HSE03 gives Ba3OSi (No. 74) a calculated widest band gap in the vicinity of the Fermi level of 0.263 eV and a calculated energy separation between the highest filled and lowest empty states of 0.263 eV. In the lab, Ba3OSi (orthorhombic inverse perovskite, Pnma) shows a band gap of 0.62 eV (ceramic, 300 K, diffuse reflectance).
r²SCAN gives neutral yttrium on the calcium site in AgCaInY (No. 216) (32 atoms/cell) an average outward movement of the atoms coordinating the defect site of -0.050 Å and a maximum host-atom displacement of 0.076 Å.
r²SCAN predicts that neutral mercury on the selenium site (site 6 of 7) in ordered Cd0.875Hg0.125Se0.875Te0.125 (No. 156) (48 atoms/cell) has an average outward movement of the atoms coordinating the defect site of 0.218 Å and a maximum host-atom displacement of 0.443 Å.
PET-OMat-S (machine-learned potential) gives bromine replacing chlorine in trigonal Cl6InNa3 (No. 163) (site fraction 1/24) a substitutional energy of 0.52 eV.
HSE predicts that Cd substituting for Cu in Cs5CuO2Te (P4/mmm) (1 in 4) (remark: doubtful: it includes the strain energy of another functional's geometry) has a substitutional energy of 1.45 eV.
TM gives neutral aluminum on the gallium site (site 2 of 3) in ordered CuGa0.75Al0.25O2 (No. 10) (vs. pure elements, 32 atoms/cell) (remark: doubtful: it includes the strain energy of another functional's geometry) a formation enthalpy of -2.95 eV.
r²SCAN+D3(BJ)-ATM gives the (0001) surface of TiAl (R-3m) (9.1 Å film) a near-Fermi-level density of states (DOS, window half-width ≈ 0.2 eV) of 0.405 states/eV per atom.
HISS gives the (11-20) facet of AsAuLa (No. 156) (film thickness 4.4 Å) (remark: doubtful: it includes the strain energy of another functional's geometry) a surface formation energy of 0.94 J/m^2.
mBEEF predicts that the (100) facet of MgPb4S4Se (No. 44) (film thickness 6.1 Å) (remark: doubtful: it includes the strain energy of another functional's geometry) has a surface formation energy of 0.67 J/m^2.
LDA gives Zr2Sn (I4/mcm) a near-Fermi-level density of states (DOS, window half-width ≈ 0.4 eV) of 0.651 states/eV per atom.
r²SCAN predicts that the (11-20) facet of BaGeRhSr (No. 160) (film thickness 8.6 Å) has a surface formation energy of 0.58 J/m^2.
GGA-PBEsol gives Hf4AlC2Te (P-6m2) an enthalpy of formation of -0.80 eV per atom.
N12-SX gives a sheet of simple hexagonal graphite (carbon) (thickness 1 layer) (remark: doubtful) a work function Φ of 4.21 eV. As measured, C (P63/mmc) has a work function of 4.8 eV (film, 7 layers, Kelvin probe force microscopy in ultra-high vacuum).
GGA-PBEsol gives a neutral iron vacancy in ferropseudobrookite (ferrous dititanate) (vs. pure elements, 48 atoms/cell) a formation enthalpy of -0.24 eV.
r²SCAN+SOC predicts that the (100) facet of GaPd2Sr2 (No. 15) (film thickness 9.8 Å) has a work function Φ of 2.65 eV.
HISS gives the (100) facet of CuRhSi2Zr (No. 119) (film thickness 7.5 Å) (remark: doubtful: it includes the strain energy of another functional's geometry) a surface formation energy of 2.34 J/m^2.
LAK gives HfTa (No. 221) a near-Fermi-level density of states (DOS, window half-width ≈ 0.4 eV) of 1.687 states/eV per atom and a mixing energy relative to Ta and Hf in the Im-3m structure of 133.3 meV atom⁻¹.
r²SCAN gives a neutral rubidium vacancy (site 2 of 2) in ordered Rb0.8K0.2H (No. 166) (40 atoms/cell) a cell spin magnetic moment of 0.999 μ_B and a maximum site-projected spin moment of 0.125 μ_B.
MACE-MPA-0 (machine-learned potential) predicts that Ni2PdPtSi4 (No. 6) has a mean atomic volume of 13.5 Å³/atom.
r²SCAN+D4 gives the (11-20) facet of IORb3 (No. 194) (film thickness 15.4 Å) an E_vac − E_VBM of 1.67 eV.
DD-r²SCANH predicts that Br12Cs4Pb3Sn (No. 87) has a calculated Eg of 2.76 eV.
GGA-PBEsol gives Br2HK (No. 140) a G_VRH of 7.21 GPa, a Young's modulus (Voigt–Reuss–Hill average) of 18.29 GPa, a single-crystal elastic constant C11 of 26.25 GPa, a single-crystal elastic constant C12 of 13.67 GPa, a single-crystal elastic constant C13 of 6.75 GPa and a single-crystal elastic constant C33 of 17.07 GPa.
r²SCAN+SOC gives cadmium replacing aluminum (site 3 of 3) in Al3HfNi4 (No. 123) (site fraction 1/12) (remark: doubtful: it includes the strain energy of another functional's geometry) a substitutional energy of 1.50 eV.
GGA-PBEsol predicts that the (001) facet of wolframite-type nickel(II) molybdate (film thickness 4.9 Å) (remark: not the ground state) has a surface formation energy of 0.96 J/m^2.